Simulation summary

formula & space group & system & experiment & functional & result \\
\hline
Li2CdTe2 & P21/m & at 1.5 GPa & - & PBE0 & calculated smallest direct gap 2.272 eV \\
aluminum sulfide (Al₂S₃) & No. 8 & - & - & DFT-r2SCAN & electron effective mass 0.48 m_e \\
CaAs₄ & No. 14 & - & - & DFT-r2SCAN & volume 27.3 Å³/atom \\
Pb₄SnSe₅ & No. 166 & under an applied pressure of 3 GPa & - & DFT-HSE06 & change in volume -5.120 % \\
1T-tantalum diselenide & - & - & - & SCAN & density of states within about 0.2 eV of the Fermi level 0.522 states/eV per atom; mean Fermi velocity 5.183 10⁵ m/s \\
Ta₄AlW₅ & No. 123 & - & - & DFT-PBEsol & bulk modulus 252 GPa \\
YAu2Sn2 & P4/nmm & on the lattice of YCu2Sn2 & - & HSEsol & calculated band gap 0.00 eV \\
C₂₆H₁₀F₄S₄ & No. 14 & under an applied pressure of 1 GPa & - & HSE06+D3(BJ) & lowest optical phonon at the zone centre (negative if imaginary) 22.88 cm⁻¹ \\
BaLa₂Ir & No. 166 & (0001) in-plane biaxial strain of +1%, no out-of-plane cell relaxation & - & vdW-DF-cx & density of states within about 0.2 eV of the Fermi level 0.921 states/eV per atom; mean Fermi velocity 3.009 10⁵ m/s; energy relative to the unstrained cell 1.834 meV/atom; mean in-plane stress, positive in tension 0.737 GPa \\
NiCuAl₄ & No. 12 & - & - & BEEF-vdW & volume 14.1 Å³/atom \\
PuBi & Fm-3m & - & ordered moment 0.5 μB (for Pu) & DFT-PBEsol & elastic constant C44 11.82 GPa; largest spin moment on one atom 5.071 μB; Poisson's ratio (Hill average) 0.291; longitudinal speed of sound in a polycrystal 2.815 km/s; transverse speed of sound in a polycrystal 1.529 km/s; elastic Debye temperature 161.7 K \\
MgAu₂CoC & No. 123 & - & - & PBEsol+DMFT & largest lasting moment of a d shell in the paramagnet 0.700 μB; largest instantaneous moment of a d shell 1.485 μB; mass enhancement of the quasiparticles 2.091 \\